DFT results

Tl2OsCl3Br3 (Fmm2), +2.4% biaxial strain in the (001) plane by DFT-PBEsol => lattice parameter a 9.837 Å, unit-cell parameter b 10.30 Å, c-axis length 9.654 Å, density 6.420 g cm⁻³, mean distance to the closest neighbouring atom 2.614 Å, distance from osmium to the closest atom in its first coordination shell 2.313 Å
Al5 Mg3 (P2/m) by DFT-PBEsol (remark: doubtful) => D(E) averaged from about 0.2 eV below to about 0.2 eV above EF 0.389 states/eV per atom
CuInS2 (Pmn21) by PET-MAD-S 1.6 (machine-learned potential) => Hill-averaged shear modulus GH 22.06 GPa, isotropic Young's modulus in the Voigt–Reuss–Hill (VRH) scheme 59.36 GPa, ν_VRH 0.345, polycrystalline longitudinal sound velocity 4.444 km/s, vt (polycrystal) 2.160 km/s, Debye temperature from elastic wave velocities 260.7 K [experiment: CuInS2 (I-42d): Debye temperature = 273 K (T -> 0 K)]
Ga5AlAs6 (R3) by r2SCAN+rVV10 => E_form -0.5 eV atom⁻¹
Ir3 W1 (Pm-3m) by DFT-PBEsol => volume per atom 14 Å³/atom [experiment: Ir3 W1 (P63/mmc): volume = 14.35 Å³/atom (diffraction)]
ordered Hf0.5Zr0.5Cl4 (P2) by PET-OMAD-S+D3(BJ) (machine-learned potential) => volume per atom 25 Å³/atom
ordered HgSe0.4Te0.6 (I-4m2), using the Cd5Se2Te3 cell parameters by DFT-PBEsol => lowest q = 0 optical phonon frequency ν_opt (minus sign if imaginary) 14.27 cm-1
Cr1 O8 V3 (Cmmm), +1.5% isotropic strain within the (001) plane by MACE-MPA-0 (machine-learned potential) => volume per atom 10 Å³/atom
Hf1 N2 Ru1 (P4/mmm) by DFT-PBE => volume per atom 11 Å³/atom
Bi2 Ge1 Sn1 Te5 (Cm), +2.4% [100] uniaxial strain by PET-MAD-S 1.6 (machine-learned potential) => volume per atom 35 Å³/atom
ordered Ge0.75Si1.25C (P3m1) by DFT-PBE => E_form 0.4 eV atom⁻¹
Mo2 Ni9 Ti1 (R3m), +1% [0001] uniaxial strain by DFT-PBEsol => volume per atom 11 Å³/atom
Cd1 O2 Sn1 (P4mm), using the ZnSnO2 cell parameters by PBE+D3(BJ) => mean distance to the closest neighbouring atom 2.195 Å, ⟨dNN⟩ (Cd site, 4-fold coordination) 2.231 Å
Co1 Fe6 Pt1 (P4/mmm), -2.4% [110] uniaxial strain by SevenNet-l3i5 (machine-learned potential) => volume per atom 12 Å³/atom
hcp Ni (P6_3/mmc), magnetic moments reversed on every other (11-20) plane by DFT-PBEsol => density 9.415 g cm⁻³, mean distance to the closest neighbouring atom 2.437 Å [experiment: Ni (fcc, Fm-3m): density = 8.8 g/cm³ (298 K)]
Co1 Ni6 Pd1 (P4/mmm) by PW91 (remark: doubtful: it includes the strain energy of another functional's geometry) => E_form 0.0 eV atom⁻¹
B4 Cr3 Ga1 (Pmmm), +2.4% isotropic strain within the (001) plane by PBE+rVV10L => volume per atom 9 Å³/atom
Ni2 Si1 (Pnma) by DFT-PBEsol => D(E) averaged from about 0.4 eV below to about 0.4 eV above EF 0.417 states/eV per atom
ordered Si0.5Ge0.5 (P3m1) by DFT-r2SCAN => B0 85 GPa
Heusler Co2MnGa (Fm-3m) by DFT-PBEsol => B0 220 GPa
B3 Co1 Ni2 (C2/m), under 3 GPa pressure by DFT-r2SCAN => lattice parameter a 7.222 Å, unit-cell parameter b 2.890 Å, c-axis length 8.883 Å, density 7.479 g cm⁻³, mean distance to the closest neighbouring atom 1.922 Å, distance from boron to the closest atom in its first coordination shell 1.772 Å
Mo1 Te2, sheet by r2SCAN+rVV10+SOC => ionisation energy 4.9 eV
In4 S1 Se1 Te2 (P3m1) by PET-MAD-S 1.6+D3(BJ) (machine-learned potential) => C44 10.02 GPa
Al5 As2 N3 (I-4m2) by PET-OMat-S (machine-learned potential) => B0 119 GPa
Cu2 Se1 (F-43m) by DFT-PBE (remark: doubtful) => D(E) averaged from about 0.2 eV below to about 0.2 eV above EF 0.131 states/eV per atom
Ni1 Pd1 Si2 (Pmn2_1), -3% isotropic strain within the (100) plane by vdW-DF-C09 => D(E) averaged from about 0.2 eV below to about 0.2 eV above EF 0.239 states/eV per atom
As1 Au1 S1 Se1 (R3m), under 3 GPa pressure by DFT-PBEsol => lattice parameter a 3.695 Å, density 7.162 g cm⁻³, mean distance to the closest neighbouring atom 2.350 Å, ⟨dNN⟩ (As site, 6-fold coordination) 2.576 Å
ordered Sn0.1Si0.4Ge0.5 (Cm) by DFT-PBEsol => distance from tin to the closest atom in its first coordination shell 2.579 Å, d_max from Sn to its first coordination shell 2.623 Å
3C-SiC (F-43m), +2% biaxial strain in the (111) plane, other dimensions held by DFT-r2SCAN => calculated band gap Eg 1.7 eV [experiment: unstrained SiC (3C, F-43m): band gap = 2.2 eV (bulk)]
NbVN2 (P3m1), +2% uniaxial strain along [1-100], other dimensions held by DFT-PBE => mean distance to the closest neighbouring atom 1.920 Å, distance from vanadium to the closest atom in its first coordination shell 1.853 Å, d_max from V to its first coordination shell 1.956 Å
Co3 Ni1 Si4 (R3) by DFT-PBEsol => volume per atom 11 Å³/atom
rhombohedral RbGeI3, +1.5% isotropic strain within the (10-10) plane by rSCAN (remark: doubtful: the k-mesh, or the interpolation on it, may be too coarse) => hole conductivity effective mass (directional harmonic mean) 0.212 m₀, ΔE vs. the undeformed cell -11.70 meV per atom